Simulation summary

| formula | symmetry | system | method | remark | result | lab value |
|---|---|---|---|---|---|---|
| Sc3Ga2Al3N8 | Pm | - | MACE-MPA-0 (machine-learned potential) | - | volume 12.3 Å³/atom | - |
| BST50 | Fm-3m | uniaxial strain ∥ [001]: -0.8% | rigid-ion Morse (force field) | - | volume 12.4 Å³/atom | - |
| WMoSe4 | P-6m2 | (0001) in-plane biaxial strain of +2% | GFN1-xTB (tight binding) | doubtful: it relaxed to a cell whose proportions differ from the given one's by over 8% | strain energy per atom 8.270 meV atom⁻¹; average of the two in-plane principal stresses (tension taken as positive) 3.312 GPa | - |
| Co2NiBi6O18 | P321 | - | PBE+U | - | heat of formation -1.31 eV per atom | - |
| indium phosphide | - | uniaxial strain ∥ [111]: -1% | GGA-PBEsol | - | electron band mass 0.05 m0 | unstrained InP (F-43m): electron mass = 0.077 m_e (at Γ) |
| Mo2S3Se | - | atomically thin sheet, ε_biax = -1% in plane | revPBE | doubtful | ionization potential 5.34 eV | - |
| Zr4HfO10 | R-3m | - | GGA-PBE | doubtful: it includes the strain energy of another functional's geometry | heat of formation -3.39 eV per atom | - |
| Mn3SeO6 | R3 | on the lattice of Mn3WO6 | GGA-PBE | - | largest single-site spin moment (m_max) 4.436 Bohr magnetons | - |
| cubic barium zirconate | - | (111) in-plane biaxial strain of -1% | rigid-ion Morse (force field) | - | volume 14.6 Å³/atom | unstrained BaZrO3 (Pm-3m): volume = 14.73 Å³/atom (diffraction) |
| Al3PAs2 | P63mc | - | PET-OMat-S+D3(BJ) (machine-learned potential) | without LO-TO splitting | highest optical phonon frequency at Γ 457 cm^-1 | - |
| YScGaN3 | P3m1 | - | r²SCAN | - | heat of formation -1.39 eV per atom | - |
| Li3Pb | Fm-3m | - | r²SCAN+D3(BJ) | - | incompressibility 29 GPa | - |
| Ba2MgCl4I2 | I4/mmm | - | LDA | doubtful: it includes the strain energy of another functional's geometry | heat of formation -2.22 eV per atom | - |
| BaCaTi2O6 | P4mm | - | GGA-PBE | doubtful | electron band mass 0.73 m0 | - |
| Pb3Ge5 | P3m1 | at the lattice parameters of Sn3Ge5 | GGA-PBE | - | mean nearest-neighbour distance 2.597 angstrom; mean bond length between the Pb site and its 4 nearest neighbours 2.793 angstrom | - |
| Pb2HfSnO6 | P4mm | (001) in-plane biaxial strain of -0.5% | PET-OMAD-S (machine-learned potential) | - | volume 13.8 Å³/atom | - |